Calculated properties

- chalcopyrite-type CuPN2, +1.6% biaxial strain parallel to (100): GGA-PBEsol calculated minimum direct band gap 1.994 eV
- Pd5Bi (space group Cmme): r²SCAN near-Fermi-level density of states (DOS, window half-width ≈ 0.4 eV) 0.698 states/eV per atom
- AgScTe2 (space group I-42d): SCAN calculated band gap 1.56 eV
- C22H8S6 (space group P-1): LDA hole eff. mass (directional harmonic avg.) 4.565 m0
- TiIrCuIn (space group F-43m): optPBE-vdW E_form -0.33 eV atom⁻¹
- Y2BiC2 (space group I4/mmm): revTPSS (remark: doubtful: it includes the strain energy of another functional's geometry) E_form 0.16 eV atom⁻¹
- Mn3Fe2Co2 (space group R3m), +1% biaxial strain parallel to (0001): GGA-PBEsol near-Fermi-level density of states (DOS, window half-width ≈ 0.2 eV) 1.513 states/eV per atom, E_strained − E_unstrained 4.291 meV atom⁻¹, average in-plane stress (σxx + σyy)/2 (tensile > 0) 6.710 GPa
- Sc4AgNi2Cd (space group R-3m), using the Sc4AgNi2Zn cell parameters: HSE calculated band gap 0.00 eV
- MnPd8 (space group I4/mmm), -1.5% biaxial strain parallel to (110): r²SCAN calculated band gap 0.00 eV
- In2Te3 (space group Cmc2_1), +1% biaxial strain parallel to (001): r2SCAN+D3(BJ) V/N 34.6 Å³ per atom; vs measured: unstrained In2Te3 (F-43m): volume 35.18 Å³/atom (diffraction)
- Mg3BN3 (space group P4/mmm), +1% biaxial strain parallel to (001): TASK median optical excitation energy 9.186 eV
- Zr4FeIr3 (space group I4/mmm): GGA-PBEsol near-Fermi-level density of states (DOS, window half-width ≈ 0.2 eV) 0.738 states/eV per atom, spin polarization around the Fermi energy 18.80 %, Hill shear modulus 42.18 GPa, isotropic Young's modulus in the Voigt–Reuss–Hill (VRH) scheme 117.8 GPa, elastic modulus C11 261.9 GPa, elastic modulus C12 143.3 GPa
- Y3Co3Sn (space group Cmcm): LDA magnetic moment per atom 0.24 μB/atom
- alpha-PbO2, +0.8% [001] uniaxial strain: r²SCAN E_strained − E_unstrained 0.283 meV atom⁻¹, uniaxial stress (+ tensile, − compressive) 1.013 GPa
- SrPtAl (space group P2_13), using the SrPtGa cell parameters: GGA-PBEsol near-Fermi-level density of states (DOS, window half-width ≈ 0.4 eV) 0.508 states/eV per atom
- A15 Mo3Al, +2% [111] uniaxial strain: EAM (force field) E_strained − E_unstrained 4.648 meV atom⁻¹, uniaxial stress (+ tensile, − compressive) 4.570 GPa
- Hf4AuGeC2 (space group P-6m2), +1.5% biaxial strain parallel to (0001): GGA-PBEsol calculated band gap 0.00 eV
- MoW2Se3Te3 (space group P3m1): HSE (remark: doubtful: it includes the strain energy of another functional's geometry) E_form -0.15 eV atom⁻¹
- PbTa2O6 (space group P4/mmm): optB88-vdW elastic modulus C33 377.2 GPa, elastic modulus C44 55.85 GPa, isotropic Poisson ratio (VRH) 0.316, polycrystalline longitudinal sound velocity 6.195 km/s, transverse sound velocity vt of the polycrystalline aggregate 3.212 km/s, θD from the mean sound velocity 443.3 K
- Sr2CoB2O6 (space group C2/m): OFR2 magnetic moment per atom 0.27 μB/atom
- TiMo2Al2 (space group P4/mbm): MS-B86bl near-Fermi-level density of states (DOS, window half-width ≈ 0.2 eV) 0.349 states/eV per atom
- Cs2KRbS6 (space group Cm): PET-OMAD-S (machine-learned potential) Hill shear modulus 8.56 GPa, isotropic Young's modulus in the Voigt–Reuss–Hill (VRH) scheme 21.69 GPa, isotropic Poisson ratio (VRH) 0.268, polycrystalline longitudinal sound velocity 2.897 km/s, transverse sound velocity vt of the polycrystalline aggregate 1.632 km/s, θD from the mean sound velocity 173.7 K
- Zr2IrSi2 (space group Immm): PET-OMat-S (machine-learned potential) bulk modulus B0 173 GPa
- LaInSe3 (space group R3m): PET-OMAD-S+D3(BJ) (machine-learned potential) softest optical mode frequency at q = 0 (negative if unstable) 30.94 1/cm
- CrMnIrNi (space group Pmmm): PET-OMat-S (machine-learned potential) (remark: not the ground state) softest optical mode frequency at q = 0 (negative if unstable) 133.2 1/cm
- Zr4NbCN4 (space group R3m): MACE-MPA-0 (machine-learned potential) V/N 12.1 Å³ per atom
- Lu2AsBi (space group P4/nmm): GGA-PBEsol (remark: without LO-TO splitting) highest optical phonon frequency at Γ 222 1/cm
- FeMoS4Cl (space group P4/nmm): rVV10 magnetic moment per atom 0.00 μB/atom
- HfAlNbN3 (space group P-3m1), P-3m1 order with 0% unlike pairs: PET-OMAD-S (machine-learned potential) energy difference ΔE with respect to the P3m1 ordered configuration -14.82 meV atom⁻¹
- InScZnO4 (space group R3m), +1% biaxial strain parallel to (0001): PET-OMAD-S (machine-learned potential) E_strained − E_unstrained 2.362 meV atom⁻¹, average in-plane stress (σxx + σyy)/2 (tensile > 0) 2.963 GPa
- Hf3Ni (space group Cmcm): GGA-PBEsol V/N 18.6 Å³ per atom
- In3GaAsSb3 (space group R3m), -1.6% biaxial strain parallel to (10-10): GGA-PBEsol unit-cell edge length a 4.491 Å, c-axis lattice parameter 43.11 Å, density ρ 5.738 g/cm³, mean nearest-neighbour distance 2.669 Å, d_min(As–first shell) 2.613 Å, maximum first-shell bond length around arsenic 2.695 Å